Computed values

Within LDA, BaZn intermetallic (Cmcm, orthorhombic) is found to have an average volume per atom of 30.1 Å³ per atom.

CuAuAgSbSe4 (I-4, tetragonal) was studied in r2SCAN+D4, where its average volume per atom equals 25.3 Å³ per atom.

Within r2SCAN, ScRbF2BrCl (I4/mmm, tetragonal) is found to have an average volume per atom of 24.3 Å³ per atom.

Within PBEsol, Mg3BN3 (P4/mmm, tetragonal) (-1.2% uniaxial strain along [110]) is found to have an average volume per atom of 10.6 Å³ per atom. In experiments on unstrained Mg3BN3 (P63/mmc), the volume is 12.46 Å³/atom (diffraction).